crystal & space group & system & functional & remark & top zone-centre optical mode [1/cm] & experiment \\
\hline
MgGeP$_{2}$ & P-4m2, no. 115 & [100] axis strained uniaxially by -0.5% & PET-OMat-S (machine-learned potential) & without LO-TO splitting & 372 & - \\
AgScPbO4 & I-4 & - & WC & doubtful: it relaxed to a cell whose proportions differ from the given one's by over 8%; without LO-TO splitting & 632 & - \\
Cu5Si & P-62m & -2% uniaxial strain along [11-20] & PET-MAD-S 1.6 (machine-learned potential) & without LO-TO splitting & 292 & - \\
ordered AlSeBr$_{0.25}$Cl$_{0.25}$I$_{0.5}$ & P1, no. 1 & with the lattice vectors of Al$_{4}$Te$_{4}$BrClI$_{2}$ & MACE-MPA-0+D3(BJ) (machine-learned potential) & without LO-TO splitting & 491 & - \\
MgBe$_{4}$S$_{2}$Se$_{3}$ & Imm2, no. 44 & - & PET-MAD-S 1.6 (machine-learned potential) & without LO-TO splitting & 601 & - \\
H$_{2}$SO$_{4}$ & C2/c, no. 15 & at 6 GPa & PET-OMAD-S+D3(BJ) (machine-learned potential) & without LO-TO splitting & 2542 & - \\
V$_{3}$N & P6$_{3}$22, no. 182 & - & HSE06 hybrid DFT & without LO-TO splitting & 692 & - \\
RbInAsH & P3m1, no. 156 & - & DFT (PBEsol) & without LO-TO splitting & 1405 & - \\
Ca$_{4}$AsSbO & I4mm, no. 107 & biaxially strained by -0.8% in the (100) plane & r2SCAN meta-GGA & without LO-TO splitting & 401 & - \\
ordered RuAl$_{0.75}$In$_{2.25}$ & P1, no. 1 & biaxially strained by +2.4% in the (001) plane, cell otherwise fixed & r2SCAN meta-GGA & without LO-TO splitting & 316 & - \\
In2GaAlSe4 & C2 & +3% biaxial strain in the (001) plane & DFT (PBEsol) & without LO-TO splitting & 354 & - \\
Sc3Se2Te2 & C2/m & - & DFT (PBEsol) & without LO-TO splitting & 262 & - \\
MgSnTe$_{2}$ & R-3m, no. 166 & at 1 GPa & PET-OMAD-S (machine-learned potential) & without LO-TO splitting & 248 & - \\
K2YbCl4 & I4/mmm & - & r2SCAN meta-GGA & without LO-TO splitting & 272 & - \\
Zn$_{3}$Ga & I4/mmm, no. 139 & - & r2SCAN meta-GGA & without LO-TO splitting & 172 & - \\
D03 Fe$_{3}$Al & - & biaxially strained by +2% in the (001) plane & DFT-LDA & doubtful: the run may have ended in a false, metastable or unconverged electronic or spin state; without LO-TO splitting & 388 & - \\
ordered MgSi$_{0.5}$Ge$_{0.5}$Bi$_{2}$ & I-4, no. 82 & with the lattice vectors of Mg$_{2}$SiGeSb$_{4}$ & DFT (PBEsol) & without LO-TO splitting & 327 & - \\
RbAgC$_{2}$ & P4/mmm, no. 123 & - & r2SCAN meta-GGA & without LO-TO splitting & 2012 & highest zone-centre phonon 1961 cm⁻¹ (powder, Raman) \\
In3Ga2Al2P7 & I-4m2 & - & r2SCAN meta-GGA & without LO-TO splitting & 451 & - \\
BaCaCdTe3 & Cmcm & - & DFT (PBEsol) & without LO-TO splitting & 189 & - \\
LaInTe$_{2}$ & R3m, no. 160 & - & DFT-LDA & without LO-TO splitting & 134 & - \\
Sn$_{2}$Se & Cmcm, no. 63 & at 2 GPa & rVV10 & without LO-TO splitting & 204 & - \\
ordered Sn$_{0.375}$Si$_{0.625}$ & R3m, no. 160 & - & r2SCAN meta-GGA & without LO-TO splitting & 465 & - \\
Y$_{2}$ZrN$_{3}$ & P-3m1, no. 164 & at 12 GPa & HSE06 hybrid DFT & without LO-TO splitting & 559 & - \\
Pt$_{4}$NbV$_{3}$ & I4/mmm, no. 139 & with the lattice vectors of Co$_{4}$NbV$_{3}$ & r2SCAN meta-GGA & without LO-TO splitting & 378 & - \\
SrPdAl3 & I4mm & +1.12% shear strain between [001] and [110] & r2SCAN meta-GGA & without LO-TO splitting & 308 & - \\
W2RuAl & Cmmm & - & DFT (PBEsol) & without LO-TO splitting & 351 & - \\
L12 Ni3Sn & Pm-3m & - & HSE06 hybrid DFT & without LO-TO splitting & 257 & - \\
CsCl-type RuSi & - & +2.25% [110]/[001] shear strain & HISS & without LO-TO splitting & 265 & - \\
LaRh$_{2}$Pd$_{4}$ & I4/mmm, no. 139 & - & MACE-MPA-0 (machine-learned potential) & without LO-TO splitting & 177 & - \\
Hf3MnP4 & P3m1 & - & SevenNet-l3i5 (machine-learned potential) & without LO-TO splitting & 357 & - \\
Rb$_{2}$Pt$_{3}$Se$_{4}$ & Fmmm, no. 69 & - & DFT (PBEsol) & without LO-TO splitting & 237 & - \\